PET-OMat-S (machine-learned potential) run on Al9Cu4Ni2 (#164), at a pressure of 15 GPa finished: volume = 13.0 Å³/atom
r2SCAN+D3(BJ) run on C22H19NOSe (#1), at a pressure of 3 GPa finished: volume = 8.6 Å³/atom [lab value: C22H19NOSe (P1) at ambient pressure: volume = 10.32 Å³/atom (100 K, diffraction)]
GGA-PBEsol run on AsBaCs (#189) finished: volume = 38.0 Å³/atom
DFT-LDA run on Al2In4Sr3 (#12) finished: volume = 27.0 Å³/atom
GGA-PBEsol run on Mo3Ti (#166), -3% equibiaxial strain in (11-20) finished: volume = 14.8 Å³/atom
r²SCAN run on MgSe3Sn2 (#12), C2/m site ordering finished: volume = 25.3 Å³/atom
PET-OMAD-S (machine-learned potential) run on Al6As6GaIn3Sb4 (#5) finished: volume = 26.9 Å³/atom
SevenNet-l3i5 (machine-learned potential) run on Al7Nb2Ni2Ta (#8) finished: volume = 15.0 Å³/atom